Task: estimate the PBEsol+DMFT result for MnPt4Ni5 in P4/m.
Answer: maximum long-time d-shell magnetic moment in the paramagnetic phase 3.640 μB and max. d-shell μ_inst 3.787 μB

Task: estimate the r²SCAN+SOC result for a (001)-oriented surface of HfTi2Sb in Cmcm (3.9 Å thick film).
Answer: density of states within about 0.2 eV of the Fermi energy 1.623 states/eV per atom

Q: What does MS-PBEl give for a (100)-oriented surface of SrPt2CuGa in I-4m2 (6.3 Å thick film) (remark: doubtful)?
A: The work function φ is 3.60 eV.

Q: What does mBJ give for Li9Sb2As in Immm?
A: The conduction-band effective mass is 0.38 m₀.

Q: What does EV93 give for a two-dimensional structure of Sr2ZnO2I2 in I4/mmm (number of layers: 2)?
A: The conduction-band effective mass is 0.39 m₀.

Task: estimate the r2SCAN meta-GGA result for B2 VRu in Pm-3m.
Answer: ΔEf -0.28 eV atom⁻¹

Task: estimate the GGA-PBEsol result for a (100)-oriented surface of Na2ZnSiSe4 in I-4 (10.0 Å thick film).
Answer: surface energy per unit area 0.30 J m⁻²

Task: estimate the r2SCAN meta-GGA result for La5Si3O in Fmmm.
Answer: density of states within about 0.4 eV of the Fermi energy 0.785 states/eV per atom

When V2O5 (Pmmn) is measured, the optical gap is 2.31 eV (powder, diffuse reflectance).
Q: What does r²SCAN+rVV10 give for shcherbinaite (V2O5)?
A: The calculated max. energy gap near EF is 2.192 eV and the calculated energy separation between the highest filled and lowest empty states is 2.192 eV.

Q: What does GGA-PBEsol give for Ru4Ir5Co3 in P3m1?
A: The lattice parameter a is 2.677 Å and the cell length c is 25.16 Å.

Task: estimate the r2SCAN meta-GGA result for Br substituting for C in rock-salt NbC in Fm-3m (1 in 16).
Answer: density of states within about 0.4 eV of the Fermi energy 0.308 states/eV per atom

Q: What does r2SCAN meta-GGA give for a neutral rhodium monovacancy in Zr3MoRh2 in P4/mmm (24-atom simulation cell)?
A: The density of states within about 0.4 eV of the Fermi energy is 0.746 states/eV per atom.

Task: estimate the mTASK result for a neutral native silver interstitial in Ca2Pd3AgAs4 in P-4m2 (40-atom simulation cell).
Answer: density of states within about 0.4 eV of the Fermi energy 0.304 states/eV per atom

Task: estimate the DFT-LDA result for silicon on the aluminum site (next to 4 Al and 8 Ta) in Ta5Al3 in Cmmm (on 1 of 12 sublattice sites) (remark: doubtful: it includes the strain energy of another functional's geometry).
Answer: substitutional energy -0.34 eV

Task: estimate the HSE06 hybrid DFT result for a neutral arsenic-on-gallium antisite defect (site 4 of 4) in Ga4Al3P2As5 in Cm (42-atom simulation cell).
Answer: mean radial displacement of the defect's first coordination shell (positive outward) 0.134 Å and maximum displacement of a host atom from its unrelaxed position 0.163 Å

Task: estimate the GGA-PBEsol result for a (100)-oriented surface of PdAg5 in Cmmm (6.1 Å thick film).
Answer: density of states within about 0.2 eV of the Fermi energy 0.316 states/eV per atom

Task: estimate the DFT-LDA result for Ni11AsSi4 in Amm2 (small pair separation) (remark: doubtful: it includes the strain energy of another functional's geometry).
Answer: pairwise interaction energy ΔE_int (positive = repulsive) 0.233 eV

Task: estimate the DFT-LDA result for a (100)-oriented surface of MgLaCu2Al in I-4m2 (6.2 Å thick film).
Answer: calculated E_gap 0.00 eV

Q: What does r²SCAN+SOC give for a (110)-oriented surface of Ag2Cu3Al8 in Cmmm (13.7 Å thick film)?
A: The work function φ is 4.34 eV.

Q: What does SevenNet-0 (machine-learned potential) give for a (100)-oriented surface of HfPd4In3 in I4/mmm (11.6 Å thick film)?
A: The surface energy per unit area is 0.80 J m⁻².

Q: What does DFT-LDA give for a (100)-oriented surface of GaAl2PSb2 in Imm2 (10.5 Å thick film)?
A: The electron affinity (EA) is 4.51 eV.

Task: estimate the GGA-PBEsol result for a neutral scandium-on-barium antisite defect in Ba2ScHfO6 in Fm-3m (30-atom simulation cell).
Answer: density of states within about 0.4 eV of the Fermi energy 0.604 states/eV per atom

Task: estimate the HSE06 hybrid DFT result for a neutral platinum-on-hafnium antisite defect in Hf3Pt2NiAl3 in P31m (27-site supercell, all Δμ = 0 relative to the elemental phases) (remark: doubtful: it includes the strain energy of another functional's geometry).
Answer: formation enthalpy 1.14 eV

Q: What does GGA-PBEsol give for lead on the bismuth site (site 1 of 2) in CaBi2RuO6 in R3 (on 1 of 6 sublattice sites)?
A: The density of states within about 0.4 eV of the Fermi energy is 0.334 states/eV per atom, the spin polarisation near the Fermi level is -58.22 %, the total magnetization of the cell is 6.999 μB and the largest local magnetic moment (spin contribution) is 1.387 μB.

Q: What does r2SCAN meta-GGA give for Ti2TaMoC3 in P-1?
A: The density of states within about 0.4 eV of the Fermi energy is 0.416 states/eV per atom and the energy relative to the composition-weighted average of Ti2Ta2C3 and Ti2Mo2C3 in their C2/m forms is 6.867 meV atom⁻¹.

Task: estimate the GGA-PBEsol result for selenium on the tellurium site (site 3 of 4) in Mg3Cd3S2Te4 in P1 (on 1 of 12 sublattice sites).
Answer: substitutional energy -0.50 eV

Q: What does MS0 give for CsScMnBr6 in P312?
A: The largest local magnetic moment (spin contribution) is 4.553 μB.

Q: What does r2SCAN meta-GGA give for a neutral silicon monovacancy (site 1 of 3) in ordered WGe0.5Si1.5 in P2_1/m (24-atom simulation cell)?
A: The mean radial displacement of the defect's first coordination shell (positive outward) is -0.031 Å and the maximum displacement of a host atom from its unrelaxed position is 0.143 Å.

Q: What does GGA-PBEsol give for ordered YAgTe0.5S1.5 in Cm?
A: The ΔEf is -1.25 eV atom⁻¹.

Q: What does HSE06 hybrid DFT give for a (11-20)-oriented surface of ordered Cs0.5Rb0.5ZnP in P-3m1 (8.1 Å thick film)?
A: The calculated E_gap is 1.98 eV.

Task: estimate the MACE-MPA-0 (machine-learned potential) result for a neutral native arsenic interstitial in ZrIrAs in Imm2 (24-site supercell, all Δμ = 0 relative to the elemental phases).
Answer: formation enthalpy 1.72 eV

Q: What does r2SCAN meta-GGA give for indium on the boron site in Ga2AlBN4 in P-42m (on 1 of 4 sublattice sites)?
A: The lattice parameter a is 4.331 Å, the cell length c is 4.331 Å, the average distance from the dopant site to its 4 nearest neighbors is 2.118 Å and the lattice volume change on a per-atom basis is 5.941 %.